Computed values

Within MACE-MPA-0 (machine-learned potential), Mg5 S1 Te4 [I-4m2, No. 119] is found to have a cell volume per atom of 32 Å³/atom.
BaEu4Y [P4/mmm] was studied in r²SCAN, where its cell volume per atom equals 44 Å³/atom.
Within r2SCAN+D3(BJ), Al2 Ga3 P3 Sb2 [Imm2, No. 44] is found to have an enthalpy of formation of -0.4 eV per atom.
Within PBEsol, A15 V3Au [Pm-3n] (-1.6% biaxial strain in the (110) plane) is found to have a DOS within ~0.2 eV of E_F of 1.699 states/eV per atom, an E_strained − E_unstrained of 6.371 meV atom⁻¹ and an average in-plane stress (σ_xx + σ_yy)/2 (tensile > 0) of -4.941 GPa.
In3Al4P4As3 [R3m] (on the lattice of In3Al4P4Sb3) was studied in r²SCAN, where its computed smallest valence-to-conduction band gap at the same k-point equals 0.647 eV.
Ca1 Cd1 H1 P1 [R-3m, No. 166] was studied in r²SCAN, where its computed smallest valence-to-conduction band gap at the same k-point equals 2.143 eV.
Ag1 Pd1 Zn1 [I4mm, No. 107] was studied in AM05, where its cell volume per atom equals 15 Å³/atom.
As measured, Si0.75Ge0.25 (diamond-type random alloy, Fd-3m) has a highest zone-centre phonon of 502 cm⁻¹ (film, 300 K, Raman scattering). Within r²SCAN, GeSi3 [P-4m2] (+0.75% biaxial strain in the (001) plane) (remark: without LO-TO splitting) is found to have a top zone-centre optical mode of 490 cm^-1.
Within PET-OMAD-S (machine-learned potential), Ag2 Ca1 Sr1 [P4/mmm, No. 123] is found to have a frequency of the lowest Γ-point optical mode (negative values denote imaginary frequencies) of 66.36 cm^-1.
B2 Ba1 Mg1 S6 Sr1 [Cm, No. 8] was studied in r²SCAN, where its cell length a equals 11.30 Å, its unit-cell edge length b equals 6.404 Å, its c lattice constant equals 7.578 Å, its density equals 3.190 g/cm³, its mean distance to the closest neighbouring atom equals 2.119 Å and its interaxial angle β in the conventional cell equals 118.4 deg.
Al1 Cu1 Mn1 [P4/nmm, No. 129] was studied in SevenNet-0 (machine-learned potential), where its bulk modulus equals 181 GPa.
InGaAl2P4 [Amm2] was studied in LDA, where its cell volume per atom equals 21 Å³/atom.
Ga1 Lu1 Te3 [Cmc21, No. 36] was studied in HSE06+D3(BJ), where its frequency of the lowest Γ-point optical mode (negative values denote imaginary frequencies) equals 28.58 cm^-1.
3R-Lu2CCl2 was studied in rVV10 (remark: doubtful: it relaxed to a cell whose proportions differ from the given one's by over 8%), where its cell volume per atom equals 20 Å³/atom.
Mg4 Pd1 Tl1 [I422, No. 97] was studied in rMS-RPBEl, where its DOS within ~0.2 eV of E_F equals 0.358 states/eV per atom.
Within r²SCAN, Cd6 Se5 Te1 [P31m, No. 157] is found to have a cell volume per atom of 30 Å³/atom.
chalcopyrite beryllium silicon nitride (-0.75% biaxial strain parallel to (100)) was studied in PET-OMat-S (machine-learned potential), where its E_strained − E_unstrained equals 1.279 meV atom⁻¹ and its average in-plane stress (σ_xx + σ_yy)/2 (tensile > 0) equals -3.227 GPa.
Within LDA, SrAg2Se2 [P-3m1] is found to have a stiffness matrix element C13 of 45.28 GPa, a stiffness matrix element C33 of 94.38 GPa, a stiffness matrix element C44 of 7.01 GPa, an isotropic Poisson ratio (VRH) of 0.389, a speed of sound (longitudinal, polycrystalline) of 3.553 km s⁻¹ and a transverse wave speed c_T in a polycrystalline solid of 1.515 km s⁻¹.
Al1 La1 Lu1 O6 Y1 [R3, No. 146] was studied in HSE12s (remark: doubtful: it includes the strain energy of another functional's geometry), where its mixing enthalpy with respect to R-3 Y2LuAlO6 and R-3 La2LuAlO6 equals 4.935 meV atom⁻¹.
Within HSE03, perovskite Ti3AlC is found to have a computed electronic band gap of 0.0 eV.
Ba2 Ca6 La3 Sr1 [I4mm, No. 107] was studied in optB88-vdW (remark: doubtful: it relaxed to a cell whose proportions differ from the given one's by over 8%), where its cell volume per atom equals 41 Å³/atom.
As4 Cu2 Mg2 Sr3 [P-3m1, No. 164] was studied in PBEsol, where its direction-averaged hole mass m_h (harmonic mean) equals 0.109 mₑ, its shear modulus (VRH average) equals 41.61 GPa, its Young's modulus (Voigt–Reuss–Hill average) equals 100.8 GPa, its stiffness matrix element C11 equals 127.1 GPa and its stiffness matrix element C12 equals 36.84 GPa.
Within HSE06+D3(BJ), H1 Nb1 Se2 [R3m, No. 160] is found to have a cell volume per atom of 15 Å³/atom.
Within PBEsol, silver zinc phosphate (AgZnPO4) [I-4, No. 82] is found to have an enthalpy of formation of -1.6 eV per atom.